DFT results

| compound | system | expt. | theory | calculated electronic band gap [eV] |
|---|---|---|---|---|
| rosiaite-type SrSb2O6(10-11) slab | slab thickness = 7.0 Å | bulk SrSb2O6 (P-31m): band gap 5.0 eV (powder, optical) | PBEsol | 2.27 |